{"compound": "platinum tin sulfide PtSnS", "space_group": "Pca21, orthorhombic", "method": "AM05", "volume [Å³ per atom]": 19}
{"compound": "Ti2Rh2AsP", "space_group": "P-4m2, tetragonal", "method": "PBEsol", "volume [Å³ per atom]": 16}
{"compound": "lithium silver lead iodide LiAgPb2I6", "space_group": "R3, rhombohedral", "method": "r2SCAN+SOC", "volume [Å³ per atom]": 38}
{"compound": "In2Al5Sb4As3", "space_group": "R3m, rhombohedral", "system": "P = 1 GPa", "method": "PET-OMAD-S+D3(BJ) (machine-learned potential)", "volume [Å³ per atom]": 27}
{"compound": "InGa3TeSeS2", "space_group": "Cm", "method": "HSE06+D3(BJ)", "volume [Å³ per atom]": 25}
{"compound": "yttrium scandium indium nitride Y2ScInN4", "space_group": "P4/mmm, tetragonal", "method": "PBEsol", "volume [Å³ per atom]": 13}
{"compound": "B2NP", "space_group": "P-4m2", "system": "-1% biaxial strain in the (001) plane", "method": "r2SCAN", "volume [Å³ per atom]": 9}
{"compound": "Sc2TeSe3", "space_group": "Cm", "method": "PET-OMat-S (machine-learned potential)", "volume [Å³ per atom]": 23}
{"compound": "rutile GeO2", "space_group": "P42/mnm", "system": "+2% uniaxial strain along [001]", "method": "AM05", "volume [Å³ per atom]": 9, "expt.": "unstrained GeO2 (P42/mnm): volume 9.26 Å³/atom (diffraction)"}
{"compound": "MgIr2Ga", "space_group": "P4/mmm", "method": "HSE06", "volume [Å³ per atom]": 14}
{"compound": "yttrium palladium phosphide YPdP", "space_group": "P63/mmc, hexagonal", "system": "+1% (0001) biaxial strain", "method": "OFR2", "volume [Å³ per atom]": 19}
{"compound": "MgHgO2", "space_group": "Pmmn", "method": "LDA", "volume [Å³ per atom]": 12}
{"compound": "NiAs-type AuSn", "system": "-1.2% (0001) biaxial strain", "method": "PET-OMat-S (machine-learned potential)", "volume [Å³ per atom]": 24, "expt.": "unstrained AuSn (P63/mmc): volume 22.35 Å³/atom (diffraction)"}
{"compound": "Cd5S4Te", "space_group": "I-4, tetragonal", "method": "PET-OMat-S+D3(BJ) (machine-learned potential)", "volume [Å³ per atom]": 27}
{"compound": "BaIrNiAg intermetallic", "space_group": "R3m, rhombohedral", "method": "PBEsol", "volume [Å³ per atom]": 22}
{"compound": "NbRuMo2", "space_group": "F-43m", "method": "r2SCAN", "volume [Å³ per atom]": 16}
{"compound": "Au4CuGa intermetallic", "space_group": "Cmmm, orthorhombic", "method": "r2SCAN", "volume [Å³ per atom]": 16}
{"compound": "HfWTi2C4", "space_group": "R3m", "method": "r2SCAN", "volume [Å³ per atom]": 11}
{"compound": "Ca6AgAuIn4 intermetallic", "space_group": "I4/mmm, tetragonal", "method": "HSE06", "volume [Å³ per atom]": 28}
{"compound": "molybdenum sulfide MoS3", "space_group": "Imma, orthorhombic", "method": "LDA", "volume [Å³ per atom]": 18}
{"compound": "MgPb2SnSe2S2", "space_group": "P2/m, monoclinic", "method": "r2SCAN", "volume [Å³ per atom]": 25}
{"compound": "Ga6Se5S", "space_group": "P3m1", "method": "MACE-MPA-0+D3(BJ) (machine-learned potential)", "volume [Å³ per atom]": 24}
{"compound": "Ga2Al2AsSb3", "space_group": "P3m1, trigonal", "system": "+1% (11-20) biaxial strain", "method": "PET-MAD-S 1.6 (machine-learned potential)", "volume [Å³ per atom]": 28}
{"compound": "manganese iridium cobalt silicide MnIrCoSi", "space_group": "F-43m, cubic", "system": "P = 12 GPa", "method": "HSE06", "volume [Å³ per atom]": 12}
{"compound": "Mg7S2Se3Te2", "space_group": "R3m, rhombohedral", "method": "MACE-MPA-0 (machine-learned potential)", "volume [Å³ per atom]": 28}
{"compound": "Y2NiZnSi2", "space_group": "Pmm2", "method": "PBEsol", "volume [Å³ per atom]": 18}
{"compound": "calcium yttrium copper selenide CaYCuSe3", "space_group": "Cmcm, orthorhombic", "method": "PET-OMat-S (machine-learned potential)", "volume [Å³ per atom]": 23}
{"compound": "barium yttrium silver sulfide BaYAgS3", "space_group": "Cmcm, orthorhombic", "method": "PET-OMAD-S (machine-learned potential)", "volume [Å³ per atom]": 23}
{"compound": "CdZn2S2Se", "space_group": "C222", "system": "+1% biaxial strain in the (001) plane", "method": "Stillinger-Weber (force field)", "remark": "doubtful: it relaxed to a cell whose proportions differ from the given one's by over 8%", "volume [Å³ per atom]": 22}
{"compound": "Y2TeH4", "space_group": "R-3m, rhombohedral", "method": "r2SCAN", "volume [Å³ per atom]": 14}
{"compound": "vanadium cobalt silicide VCoSi", "space_group": "F-43m, cubic", "system": "+2.4% (001) biaxial strain", "method": "MS2", "volume [Å³ per atom]": 13, "expt.": "unstrained VCoSi (Pnma): volume 12.23 Å³/atom (293 K, diffraction)"}
{"compound": "GaAl2PAs2", "space_group": "I-4m2, tetragonal", "system": "+2.4% (001) biaxial strain", "method": "GFN1-xTB (tight binding)", "volume [Å³ per atom]": 23}